First-principles data

Within DFT (r2SCAN), gamma-TiH (P42/mmc) is found to have an E_f of -0.42 eV per atom.
Within r2SCAN+rVV10, Na2ZnGeS4 (Pc) is found to have a total magnetic moment per atom of 0.00 Bohr magnetons per atom.
K4Te2(CO3) (Pmmn) was studied in DFT (r2SCAN), where its total magnetic moment per atom equals 0.00 Bohr magnetons per atom.
Within DFT (r2SCAN), Tl2CuNiCl6 (Cmmm) is found to have a cell volume per atom of 22.9 Å^3/atom.
Li5Co2MnO8 (P-1) was studied in r2SCAN+U, where its max. atomic moment equals 2.50 μB and its volume magnetization μ0M equals 0.00 T.
PbGe2O6 (P-31m) was studied in HSEsol, where its theoretical minimum vertical gap between the valence and conduction bands equals 2.14 eV, its theoretical band gap in the presence of spin-orbit coupling equals 2.07 eV, its calculated density equals 7.93 g/cm^3 and its energy relative to competing phases equals 7 meV/atom.
Within the RPA on formation and cohesion (on PBEsol's orbitals), Li2CoSi3 (P63/mmc) (remark: from ferromagnetic hcp Co) is found to have an energy of formation from the elements within the RPA of -0.27 eV per atom.
Within r2SCAN+U, Sr3Mn2O6 (R-3m) is found to have a calculated density of 4.69 g/cm^3.
KAgTa2O6 (Fm-3m) was studied in DFT (r2SCAN), where its energy relative to competing phases equals 19 meV/atom.
TlAl3Te5 (P21/m) was studied in r2SCAN+rVV10, where its calculated density equals 5.13 g/cm^3, its energy relative to competing phases equals 75 meV/atom and its cohesive energy per atom equals 3.36 eV per atom.
Within DFT (PBE), C14 ZrCr2 is found to have a cell volume per atom of 15.2 Å^3/atom. When it is measured, the volume is 15.54 Å³/atom (diffraction).
Within r2SCAN+U, ZnNi3O6 (R3) is found to have a calculated density of 6.08 g/cm^3.
Within a study of an altermagnet's splitting in HSE06 (with r2SCAN+U's k-mesh correction), Ni2MnF6 (P42/mnm) (remark: from a coarse k-mesh) is found to have an average altermagnetic splitting ⟨ΔE⟩ from HSE06 of 0.054 eV.
Within r2SCAN+U, manganese(III) oxide (Mn2O3) (Ibca) is found to have a theoretical VBM–CBM gap of 0.00 eV. In experiments on Mn2O3 (ζ, perovskite, P-1), the band gap is 0.45 eV (direct).
Within DFT (r2SCAN), GaGe2 (Imm2) is found to have a calculated density of 5.16 g/cm^3, an energy relative to competing phases of 104 meV/atom, a cohesive energy per atom of 3.42 eV per atom and a density of states at the Fermi level of 0.39 per eV per atom.
Within DFT (PBE), lithium arsenide (Li3As) (Fm-3m) is found to have a theoretical VBM–CBM gap of 1.17 eV.
Ti6CuAl (P-6m2) was studied in DFT (PBE), where its calculated density equals 4.82 g/cm^3, its energy relative to competing phases equals 68 meV/atom, its cohesive energy per atom equals 4.95 eV per atom and its density of states at the Fermi level equals 1.42 per eV per atom.
Within r2SCAN+U, Na5Fe2O8 (Cmm2) is found to have a calculated density of 2.82 g/cm^3.
hexagonal potassium bismuthide (P63/mmc) was studied in r2SCAN+rVV10, where its E_f equals -0.51 eV per atom. In the lab, it shows a formation enthalpy of -54.1 kcal/mol, or -0.587 eV/atom (Na3Bi type, 298 K).
Within DFT (r2SCAN), LaSb2 (Cmce) is found to have an E_f of -1.03 eV per atom. Experimentally, it has a formation enthalpy of -276 kJ/mol (300 K, direct-reaction isoperibol calorimetry).
LiMn2CuP2 (P-4m2) was studied in DFT (r2SCAN), where its E_f equals -0.56 eV per atom.
Tl2BaPbSe4 (I222) was studied in r2SCAN+rVV10, where its theoretical VBM–CBM gap equals 0.78 eV.
Cs2NaTcCl6 (Fm-3m) was studied in DFT (r2SCAN), where its cell volume per atom equals 27.9 Å^3/atom.
NaCu3Te2 (R-3m) was studied in hybrid DFT (HSE06), where its theoretical minimum vertical gap between the valence and conduction bands equals 1.04 eV.